First-principles data

| crystal | space group | system | theory | remark | result | experiment |
|---|---|---|---|---|---|---|
| PbSrTi2O6 | Fm-3m | - | GGA-PBEsol | - | enthalpy of formation -2.83 eV/atom | - |
| tetragonal CdMnTe2 | P4/mmm, No. 123 | - | GGA-PBE | not the ground state | average volume per atom 27.1 A^3/atom | - |
| La2RhIn8 | P4/mmm | - | r2SCAN+rVV10 | - | D(E) averaged from about 0.4 eV below to about 0.4 eV above EF 0.395 states/eV per atom | - |
| rhombohedral Pb4SeTe3 | R-3m, No. 166 | biaxially strained by +2.4% in the (0001) plane, cell otherwise fixed | LDA | - | strain energy 11.90 meV atom⁻¹; ⟨σ∥⟩ (tension positive) 2.440 GPa | - |
| trigonal titanium(IV) oxide | P3_121, No. 152 | - | HSE | - | calculated bandgap energy 4.99 eV | TiO2 (anatase, I41/amd): band gap 3.2 eV |
| cubic lithium hydride | Fm-3m, No. 225 | [111] axis strained by +1.6%, remaining dimensions unchanged | GGA-PBEsol | without LO-TO splitting | highest-frequency Γ mode without LO–TO splitting 613 cm^-1 | unstrained LiH (Fm-3m): highest zone-centre phonon 590.4 cm⁻¹ (zone-centre TO phonon) |
| MoPtSe2Te2 | - | 2D form, fixed ZrPtSe2Te2 cell | GGA-PBEsol | doubtful | vacuum work function 4.55 eV | - |
| monoclinic Ir4Pd4GeSi7 | Pm, No. 6 | shear strain of +3% between the [010] and [001] directions | PET-OMat-S (machine-learned potential) | - | strain energy 3.019 meV atom⁻¹; τ 2.146 GPa | - |
| tetragonal Mg2PdZn | P4/mmm, No. 123 | -2% uniaxial deformation along [110] | LDA | - | D(E) averaged from about 0.2 eV below to about 0.2 eV above EF 0.306 states/eV per atom; uniaxial stress σ (positive in tension) -2.018 GPa | - |
| SnPbO2 | Pmn21 | - | SevenNet-0 (machine-learned potential) | doubtful: it includes the strain energy of another functional's geometry | enthalpy of formation -1.17 eV/atom | - |
| monoclinic W4SeS7 | Cm, No. 8 | biaxially strained by -3.6% in the (100) plane, cell otherwise fixed | PBE+D3(BJ) | - | calculated minimum vertical band gap 1.196 eV | - |
| Al5PAs3Sb | R3m | - | SevenNet-l3i5 (machine-learned potential) | - | G_Hill 29.72 GPa; E_VRH 76.86 GPa; elastic stiffness coefficient c11 105.8 GPa; elastic stiffness coefficient c12 40.74 GPa; elastic stiffness coefficient c13 38.09 GPa; elastic stiffness coefficient c33 111.8 GPa | - |
| K2TaNbO6 | R3m | - | r2SCAN+rVV10 | doubtful: it includes the strain energy of another functional's geometry | enthalpy of formation -2.94 eV/atom | - |
| rhombohedral MgGa5P4 | R3m, No. 160 | - | LDA | - | average volume per atom 20.9 A^3/atom | - |
| monoclinic Ti4NbN5 | C2/m, No. 12 | biaxially strained by +2% in the (010) plane, cell otherwise fixed | SevenNet-l3i5 (machine-learned potential) | - | strain energy 16.63 meV atom⁻¹; ⟨σ∥⟩ (tension positive) 13.02 GPa | - |
| SnPbSSe | - | 2D form | AM05 | - | lowest ω_opt(Γ) (< 0 if imaginary) 25.94 cm^-1 | - |
| monoclinic Nb4AsP3 | Cm, No. 8 | - | MACE-MPA-0 (machine-learned potential) | - | lowest ω_opt(Γ) (< 0 if imaginary) 127.9 cm^-1 | - |
| tetragonal WMoS6 | P4/mmm, No. 123 | - | PET-OMAD-S (machine-learned potential) | without LO-TO splitting | highest-frequency Γ mode without LO–TO splitting 437 cm^-1 | - |
| monoclinic TlNiAsO4 | C2/c, No. 15 | - | PBE+U | - | max. atomic spin moment ms 1.790 μB | - |
| trigonal PbGe5C2 | P3m1, No. 156 | - | GFN1-xTB (tight binding) | - | average volume per atom 19.4 A^3/atom | - |
| NbP | I41md | +0.5% biaxial strain in the (100) plane | PET-MAD-S 1.6 (machine-learned potential) | without LO-TO splitting | highest-frequency Γ mode without LO–TO splitting 356 cm^-1 | unstrained NbP (I41md): highest zone-centre phonon 391 cm⁻¹ (single crystal, Raman at room temperature) |
| monoclinic germanium(IV) oxide | Cc, No. 9 | - | vdW-DF-cx | - | calculated bandgap energy 3.05 eV | GeO2 (rutile, P42/mnm): band gap 4.68 eV |
| ZrPdGeSi | Pm | - | GGA-PBEsol | - | average volume per atom 16.7 A^3/atom | - |
| tetragonal RbAgO | I4/mmm, No. 139 | ε_biax = -0.5% in the (100) plane | GLLB-SC | doubtful | direction-averaged hole mass mh (harmonic mean) 4.220 m_e | - |
| zinc-blende GaN | F-43m | - | GGA-PBEsol | - | density ρ 6.110 g/cm3; ⟨dNN⟩ 1.948 angstrom; lattice constant a 4.498 angstrom; average N-site bond length (4 nearest neighbors) 1.948 angstrom | density 6.095 g/cm³ (zincblende), a = 4.5 Å (cubic) |
| orthorhombic Pb8SSe7 | Amm2, No. 38 | - | GGA-PBE | - | direction-averaged hole mass mh (harmonic mean) 0.116 m_e | - |
| GeSb2SeTe3 | - | 2D form | GGA-PBEsol | doubtful: the gap is so narrow that the bands may be inverted | conduction-band effective mass 0.09 m_e | - |
| Al3Ge2 | P4/mbm | - | GGA-PBE | doubtful: the cell is unstable against strain in DFT | elastic stiffness coefficient c11 33.02 GPa; elastic stiffness coefficient c12 146.2 GPa; elastic stiffness coefficient c13 24.70 GPa; elastic stiffness coefficient c33 153.8 GPa; elastic stiffness coefficient c44 8.68 GPa | - |
| orthorhombic Cd3Zn3S5Se | Pmm2, No. 25 | 8 GPa | r²SCAN | doubtful | D(E) averaged from about 0.4 eV below to about 0.4 eV above EF 0.049 states/eV per atom | - |
| monoclinic Na3LiFe4O8 | C2/m, No. 12 | - | PBE+U | - | calculated lowest unoccupied minus highest occupied band energy on the Brillouin-zone sampling grid (can exceed the band gap, 0 if smaller than 0.1 eV) 2.13 eV | - |
| hexagonal strontium | P6_3/mmc, No. 194 | - | GGA-PBE | - | D(E) averaged from about 0.2 eV below to about 0.2 eV above EF 1.268 states/eV per atom; average vF 2.990 10⁵ m/s | - |
| fluorite-type nickel disilicide | - | - | GGA-PBE | - | lowest ω_opt(Γ) (< 0 if imaginary) 296.8 cm^-1 | - |